tin arsenide (SnAs) (space group P63/mmc, No. 194) | vdW-DF3-opt1 | density of states within about 0.2 eV of the Fermi level: 0.277 states/eV per atom
ZrTa2C2Si (space group I4mm, No. 107) | HISS | density of states within about 0.2 eV of the Fermi level: 0.228 states/eV per atom
K2B2ZrO6 (space group R-3m, No. 166) | MACE-MPA-0 (machine-learned potential) | volume: 13.7 Å³/atom [experimental value: volume = 12.83 Å³/atom (diffraction)]
L21 AlCo2V | PBEsol | volume: 11.5 Å³/atom
intermetallic ZrTiMoLi (space group F-43m, No. 216) | PBEsol | resistivity at 300 K: 24.5 μΩ cm
intermetallic W2IrRh (space group P4/mmm, No. 123) | MS-PBEl | calculated band gap: 0.00 eV
BSi2P (space group I-42d, No. 122) | PBEsol (remark: doubtful: the gap is so narrow that the bands may be inverted) | hole mass (harmonic mean over directions): 0.292 m_e
Hg2Zn3MgS5Se (space group Cm, No. 8) | LDA (remark: doubtful: it includes the strain energy of another functional's geometry) | energy of mixing from MgZn5S5Se and MgHg5S5Se in the Cm structure: 11.96 meV/atom
HPbSeCl (space group C2/m, No. 12) | r2SCAN+rVV10 | lattice constant a: 11.05 Å | lattice constant b: 4.283 Å | lattice constant c: 9.041 Å | density: 5.512 g/cm³ | mean distance to the nearest neighbour: 2.114 Å | β of the conventional cell: 114.7 °
wurtzite cadmium sulfide, +2% uniaxial strain along [0001], other dimensions held | PBEsol (remark: doubtful) | mean electronic relative permittivity: 6.313 | long-wavelength refractive index (mean over directions): 2.513 [experimental value: unstrained CdS (P63mc): electronic permittivity = 5.24, refractive index = 2.5 (average index)]
ordered Nb2In0.5Ga0.5C (space group P-6m2, No. 187) | MACE-MPA-0 (machine-learned potential) | shear modulus (Hill average): 80.11 GPa | Young's modulus (Hill average): 206.2 GPa | elastic constant C11: 265.0 GPa | elastic constant C12: 106.8 GPa | elastic constant C13: 114.1 GPa | elastic constant C33: 254.3 GPa
Al3PBi2 (space group P3m1, No. 156) | PBEsol (remark: without LO-TO splitting) | highest zone-center phonon: 403 cm-1
cadmium mercury zinc telluride CdHgZnTe3 (space group Pmm2, No. 25) | PBEsol | lowest optical phonon at the zone centre (negative if imaginary): 22.11 cm⁻¹ | mean lattice thermal conductivity at 300 K: 1.945 W/(m K) | mean lattice thermal conductivity at 300 K with a single isotope of each element: 1.956 W/(m K)
barium iridium oxide BaIr2O6 (space group P-31m, No. 162) | LDA | formation energy: -1.61 eV/atom
zinc germanide Zn2Ge (space group Fm-3m, No. 225) | WC | volume: 17.6 Å³/atom
intermetallic GdSnAl3 (space group I4mm, No. 107), on the lattice of GdGaAl3 | HSE03 | calculated band gap: 0.00 eV
B2 NiMn (space group Pm-3m) | PET-OMat-S (machine-learned potential) (remark: without LO-TO splitting) | highest zone-center phonon: 243 cm-1
MnP-type ruthenium monophosphide | r2SCAN | density of states within about 0.2 eV of the Fermi level: 0.521 states/eV per atom
ordered Ba0.5Sr0.5SeO3 (space group R-3, No. 148), +1.5% uniaxial strain along [1-100] | r2SCAN+D3(BJ)-ATM | mean electronic relative permittivity: 3.022 | long-wavelength refractive index (mean over directions): 1.738
potassium copper iridium hydride K2CuIrH6 (space group P-3m1, No. 164), -0.5% biaxial strain in the (0001) plane | PBEsol+SOC | volume: 13.5 Å³/atom
ordered Cd0.2Mg0.8O (space group I-4m2, No. 119) | PBEsol | density: 3.786 g/cm³ | mean distance to the nearest neighbour: 2.001 Å | lattice constant a: 3.295 Å | mean distance from the Mg site to its 4 nearest neighbours: 1.984 Å
intermetallic TaRu4Al3 (space group P4/mmm, No. 123) | PET-OMat-S (machine-learned potential) | lowest optical phonon at the zone centre (negative if imaginary): 124.0 cm⁻¹
ordered Mg0.2Hg0.8S0.2Te0.8 (space group I-4m2, No. 119), +0.75% biaxial strain in the (001) plane | r2SCAN | strain normal to the (001) plane: -1.098 %
In4NSbPAs (space group Cm, No. 8), +0.75% uniaxial strain along [010] | PET-OMat-S+D3(BJ) (machine-learned potential) (remark: without LO-TO splitting) | highest zone-center phonon: 479 cm-1